DFT results

When LiCl (Fm-3m) is measured, the formation enthalpy is -409 kJ/mol (298 K, thermochemical tables). PET-MAD-S 1.6 (machine-learned potential) gives lithium chloride (I4/mmm) (remark: doubtful: it includes the strain energy of another functional's geometry) a formation energy of -2.02 eV per atom.